Calculated properties

Within r2SCAN+D4, rhombohedral Sb2Se3 (R-3m) is found to have a computed band gap of 0.00 eV. As measured, Sb2Se3 (orthorhombic, Pnma) has a band gap of 1.2 eV (0 K, approximate).
The (100) surface of WP2 (C2/m) (11.1 Å film) was studied in DFT (PBE), where its work function Φ equals 4.83 eV.
Nb3N5 (Cmcm) was studied in MACE-MPA-0 (machine-learned potential), where its enthalpy of formation equals -0.83 eV/atom.
The (0 0 1) facet of RuCoAl (Cmcm) (4.2 Å thick film) was studied in DFT (PBEsol), where its net magnetic moment μ equals 0.75 μB/atom.
The (10-10) surface of wurtzite GaP (P63mc) (6.7 Å film) was studied in PBE+D3(BJ), where its computed lowest direct band-gap energy E_dir equals 1.664 eV. As measured, GaP (P63mc) has a band gap of 2.19 eV (nanostructure, film, 10 K, photoluminescence excitation).
Within DFT (PBE), a neutral oxygen vacancy defect (site 1 of 6) in Hf3ZrO8 (Amm2) (24-atom host supercell, chemical potentials taken from the elemental phases) is found to have a defect formation energy of 5.84 eV.
Within DFT (r2SCAN), substitutional lanthanum on the zirconium site in Ba2ZrSnO6 (P4/mmm) (1/4 substitution) is found to have a lattice parameter a of 5.958 angstrom, a length of lattice vector c of 4.240 angstrom, an average bond length at the dopant site (6 nearest neighbors) of 2.272 angstrom and a relative change in volume per atom of 3.809 %.
The (0 1 0) facet of Sb4Te5Se (Cm) (8.5 Å thick film) was studied in DFT (PBEsol), where its computed lowest direct band-gap energy E_dir equals 0.841 eV.
Within DFT-LDA, beta-silicon nitride is found to have a computed maximum bandgap in the neighbourhood of the Fermi energy of 4.053 eV and a computed energy gap between occupied and unoccupied states of 4.053 eV. As measured, Si3N4 (amorphous) has a band gap of 5.0 eV (approximate value).
A (11-20) slab of zirconium diboride (ZrB2) (approximately 8 Å thick, with Sc on the outermost Zr sites) was studied in DFT (PBEsol), where its mean nearest-neighbour distance equals 1.979 angstrom, its thickness between the outermost atoms equals 6.460 angstrom and its substituent–host nearest-neighbor distance in the film equals 2.553 angstrom.
A neutral nickel vacancy defect in L12 Fe3Ni (calculated in a cell of 32 atoms) was studied in DFT (PBEsol), where its density of states N(E) averaged over approximately EF ± 0.4 eV equals 1.377 states/eV per atom, its spin polarization near the Fermi level equals 2.67 % and its largest single-site spin moment (m_max) equals 2.212 μB.
Within DFT (PBEsol), substitutional nitrogen on the carbon site in Ti2CO (R-3m) (1/7 substitution) is found to have a density of states N(E) averaged over approximately EF ± 0.4 eV of 0.397 states/eV per atom.